Computed values

At the LDA level, Li2HfIn3 (P4/mmm) shows a volume of 18.3 Å^3/atom.
According to PBEsol, cubic ordered Al0.25In0.75P (P-43m, #215) (uniaxial strain ∥ [111]: -2%) has a volume of 23.8 Å^3/atom.
Measurements on SrO2 (I4/mmm) find a volume of 13.76 Å³/atom (diffraction). At the PBEsol+D3 level, orthorhombic SrO2 (Cmcm, #63) (remark: doubtful: it relaxed to a cell whose proportions differ from the given one's by over 8%) shows a volume of 16.5 Å^3/atom.
According to r²SCAN, orthorhombic ordered Sn0.5Ge0.25Si0.25 (Pmm2, #25) has a volume of 27.9 Å^3/atom.